Calculated properties

zinc blende HgSe (F-43m, #216) was studied in HSE06, where its volume equals 29.4 Å³ per atom. In the lab, HgSe (F-43m) shows a volume of 27.98 Å³/atom (diffraction).
Within HSE06+D3, LiMgVO4 (Cmcm) is found to have a static dielectric constant of 8.7. Measurements on LiMgVO4 (Cmcm) find a static permittivity of 9.1 (microwave dielectric measurement).
BN (F-43m, #216) was studied in HSEsol, where its formation energy equals -1.42 eV per atom. Measurements on BN (F-43m) find a formation enthalpy of -266.8 kJ/mol (cubic (c-BN), 298 K, fluorine combustion calorimetry).
BiCu3O2(SeO3)2Cl francisite was studied in PBE+D3 (remark: of the electrons alone, at long wavelengths), where its refractive index equals 2.59 and its birefringence equals 0.448.